| Compound | Symmetry | System | Method | Result | lab value |
|---|---|---|---|---|---|
| tetragonal NdCo2P2 | I4/mmm, No. 139 | - | DFT-HSE06 | density of states within about 0.2 eV of the Fermi level 0.735 states/eV per atom; spin polarisation near the Fermi level 52.54 %; largest spin moment on one atom 3.212 μB | ordered moment 2.78 μB (for Nd, 2 K, neutron powder diffraction) |
| orthorhombic TaPt2 | Pnma, No. 62 | (001) surface, 17.0 Å film | HISS | density of states within about 0.2 eV of the Fermi level 0.322 states/eV per atom | - |
| Mg2LaAs2 | - | (10-11) slab, about 10 Å thick (on the ordered crystal's own axes), with P for the outermost As | HISS | density of states within about 0.2 eV of the Fermi level 0.407 states/eV per atom | - |
| tetragonal Nb5Se2 | I4/mmm, No. 139 | atomically thin sheet, 1 layer | HSE06+D3(BJ) | density of states within about 0.2 eV of the Fermi level 0.597 states/eV per atom | - |
| tetragonal TaRu3Si2 | P4/mmm, No. 123 | (110) surface, 8.2 Å film | DFT-PBEsol | density of states within about 0.2 eV of the Fermi level 0.565 states/eV per atom | - |
| cubic MgCe | Pm-3m, No. 221 | - | DFT (LDA) | density of states within about 0.2 eV of the Fermi level 5.479 states/eV per atom; mean Fermi velocity 0.631 10⁵ m/s | - |
| cubic CaYAuSn | F-43m, No. 216 | (110) surface, 12.9 Å film | DFT-HSE06 | density of states within about 0.2 eV of the Fermi level 0.264 states/eV per atom | - |
| Y2Mo2Ge2C | - | (100) slab, about 9 Å thick (on the ordered crystal's own axes), with Nb for the outermost Mo | DFT-PBEsol | density of states within about 0.2 eV of the Fermi level 0.662 states/eV per atom | - |
| tetragonal PtNi3Al4 | I4/mmm, No. 139 | - | DFT-HSE06 | density of states within about 0.2 eV of the Fermi level 0.307 states/eV per atom | - |
| rhombohedral Ni3Ag3Sn2 | R-3m, No. 166 | - | DFT-PBEsol | density of states within about 0.2 eV of the Fermi level 0.418 states/eV per atom | - |
| orthorhombic Ni5Ge | Cmme, No. 67 | (110) surface, 4.0 Å film | AM05 | density of states within about 0.2 eV of the Fermi level 1.674 states/eV per atom; spin polarisation near the Fermi level -59.14 %; largest spin moment on one atom 0.460 μB | - |
| Fe3PtNi2 | - | (110) film, about 7 Å thick (on the ordered crystal's own axes), with Ru for the outermost Fe | DFT-r2SCAN | density of states within about 0.2 eV of the Fermi level 0.795 states/eV per atom; spin polarisation near the Fermi level -49.18 %; largest spin moment on one atom 3.174 μB | - |
| Hf2Zn3 | - | (001) film, about 8 Å thick | DFT-HSE06 | density of states within about 0.2 eV of the Fermi level 0.766 states/eV per atom | - |
| tetragonal W3Si4 | I4/mmm, No. 139 | (100) surface, 4.8 Å film | DFT-HSE06 | density of states within about 0.2 eV of the Fermi level 0.474 states/eV per atom | - |
| orthorhombic Ca2MgPt2 | Immm, No. 71 | - | DFT-r2SCAN | density of states within about 0.2 eV of the Fermi level 0.393 states/eV per atom | - |
| rhombohedral Hf6AlN | R-3, No. 148 | (11-20) surface, 8.3 Å film | DFT-r2SCAN | density of states within about 0.2 eV of the Fermi level 0.855 states/eV per atom | - |